Simulation summary

Crystal	Space group	Theory	V/N [A^3/atom]	lab value
zirconium oxide	C2/m	SevenNet-l3i5 (machine-learned potential)	15.4	ZrO2 (P21/c): volume 11.88 Å³/atom (diffraction)